Calculated properties

scandium hafnium oxide ScHfO2 [P6_3/mmc, no. 194], cell parameters taken from ScHfN2
functional: r2SCAN meta-GGA
computed VBM–CBM gap: 0.00 eV

Sr2TeI2 [R-3m]
functional: r2SCAN+rVV10
lowest zone-center optical phonon frequency (negative if imaginary): 45.85 cm-1

cadmium zinc selenide CdZn3Se4 [R3m, no. 160]
functional: GW (G0W0 from r2SCAN)
computed VBM–CBM gap: 2.03 eV
observed: CdZn3Se4 (alloy, F-43m): band gap = 2.46 eV (film, 15 K, photoluminescence)

ZnHg3Se2Te2 [R3m, no. 160]
functional: PET-MAD-S 1.6 (machine-learned potential)
volume per atom: 30.8 Å3/atom

Cd4MgS2Se3 [R3m, no. 160], -4.5% strain along [0001], no Poisson relaxation
functional: r2SCAN meta-GGA
lowest zone-center optical phonon frequency (negative if imaginary): 23.19 cm-1
ε∞ (isotropic average): 5.655
n∞ (orientational average): 2.378

Si2S3O [C2, no. 5]
functional: rSCAN
computed VBM–CBM gap: 3.80 eV

barium strontium tungsten oxide BaSrW2O8 [I-4, no. 82]
functional: DFT-LDA
remark: doubtful
hole eff. mass (directional harmonic avg.): 2.371 m_0

cobalt aluminum germanide CoAlGe [P4/nmm, no. 129], biaxial ε∥ = +1%, (110) plane
functional: DFT (PBEsol)
net magnetization: 0.12 μ_B/atom